Calculated properties

monoclinic Li₄GeCO₆ [No. 5], 16 GPa | PBEsol | calculated min. direct gap: 4.688 eV
tetragonal silver indium tungstate (AgInW₂O₈) [No. 82] | LDA | calculated min. direct gap: 0.726 eV [observed: AgInW2O8 (P2/c): band gap = 3.12 eV (nanostructure, UV-vis diffuse reflectance)]
tetragonal SnSi₃ [No. 115] | GW (G₀W₀@PBE) | calculated min. direct gap: 0.921 eV
tetragonal GeSi₅ [No. 119] | GFN1-xTB (tight binding) | calculated min. direct gap: 0.480 eV
cubic STO [No. 221], -1.5% strain applied along the [111] axis | HSE06 | calculated min. direct gap: 3.562 eV [observed: unstrained SrTiO3 (perovskite, Pm-3m): smallest direct gap = 3.75 eV (ellipsometry)]
tetragonal PTO, 8 GPa | GW (G₀W₀@PBE) | calculated min. direct gap: 3.353 eV
rutile stannic oxide, (001) biaxial strain, ε = -2% | PBE | calculated min. direct gap: 0.800 eV [observed: unstrained SnO2 (rutile, P42/mnm): band gap = 3.8 eV (powder, UV-vis-NIR diffuse reflectance)]
orthorhombic HfZrTi₂O₈ [No. 25], 7.5 GPa | PBE | calculated min. direct gap: 2.269 eV
Zn5S3SeTe [Imm2] | PBEsol | calculated min. direct gap: 1.120 eV
orthorhombic Ba₂TiSnO₆ [No. 25], (010) biaxial strain, ε = +0.5% | PBEsol | calculated min. direct gap: 2.542 eV
monoclinic Sr₂InNbN₄ [No. 12] | PBEsol | calculated min. direct gap: 0.971 eV
Na2MgZnAs2 [P-4m2], +2% biaxial strain in the (001) plane, other dimensions held | HSE06@PBE | calculated min. direct gap: 1.193 eV
CdCl2-type magnesium dichloride, 2 GPa | GW (G₀W₀@PBE) | calculated min. direct gap: 8.132 eV [observed: MgCl2 (R-3m) at ambient pressure: band gap = 9.2 eV]
CdZn2O3 [I-4m2] | mBJ | calculated min. direct gap: 1.831 eV
trigonal Sc₂GaAl₃N₆ [No. 156] | HSE03 | calculated min. direct gap: 2.921 eV
cubic Si₃Ge₅ [No. 215] | GW (G₀W₀@PBE) | calculated min. direct gap: 0.961 eV